Computed values

rhombohedral Sc2Co3Ga in R-3m
functional: GGA-PBEsol
enthalpy of formation: -0.45 eV atom⁻¹

orthorhombic Mn5CoIn6 in Immm
functional: HSE06
remark: doubtful
enthalpy of formation: 0.01 eV atom⁻¹

IrGa in Pnma
functional: PET-MAD-S 1.6 (machine-learned potential)
enthalpy of formation: -0.35 eV atom⁻¹
measured: IrGa (Pm-3m): formation enthalpy = -86.6 kJ/mol (298 K, direct synthesis calorimetry)

trigonal Nb3Cr3C2N4 in P3m1
functional: HSE06
remark: doubtful: it includes the strain energy of another functional's geometry
enthalpy of formation: -0.56 eV atom⁻¹

rhombohedral GeSi10C3 in R3m
functional: SOGGA
remark: doubtful: it includes the strain energy of another functional's geometry
enthalpy of formation: 0.62 eV atom⁻¹

tetragonal Ti8GaN4 in I4/m
functional: GGA-PBEsol
enthalpy of formation: -1.40 eV atom⁻¹

monoclinic LiP3O8 in C2/m
functional: GGA-PBEsol
enthalpy of formation: -2.16 eV atom⁻¹

NaLiTa2O6 in R3, R3 order with 23% unlike pairs
functional: GGA-PBEsol
enthalpy of formation: -2.52 eV atom⁻¹

tetragonal Pt4Ni3PdAu4In4 in I4mm
functional: PET-OMat-S (machine-learned potential)
enthalpy of formation: -0.15 eV atom⁻¹

tetragonal Ba2CoPtN in P4/mmm
functional: PET-OMat-S (machine-learned potential)
remark: not the ground state
enthalpy of formation: -0.48 eV atom⁻¹

rhombohedral Hf2PtNiSi2 in R3m
functional: LDA
enthalpy of formation: -0.95 eV atom⁻¹

tetragonal HfTiZr4Si4 in P4/m
functional: rVV10
remark: doubtful: it includes the strain energy of another functional's geometry
enthalpy of formation: -0.77 eV atom⁻¹

tetragonal Cs2IrCl2Br4 in I4/mmm
functional: GGA-PBEsol
enthalpy of formation: -1.19 eV atom⁻¹

Ni2IrPtCu2Al2 in P-4m2
functional: LDA
remark: doubtful: it includes the strain energy of another functional's geometry
enthalpy of formation: -0.39 eV atom⁻¹

NaC12, isolated sheet
functional: SevenNet-l3i5 (machine-learned potential)
enthalpy of formation: -0.12 eV atom⁻¹

rhombohedral Ti2CoCuAl4 in R-3m
functional: MS0
remark: doubtful: it includes the strain energy of another functional's geometry
enthalpy of formation: -0.23 eV atom⁻¹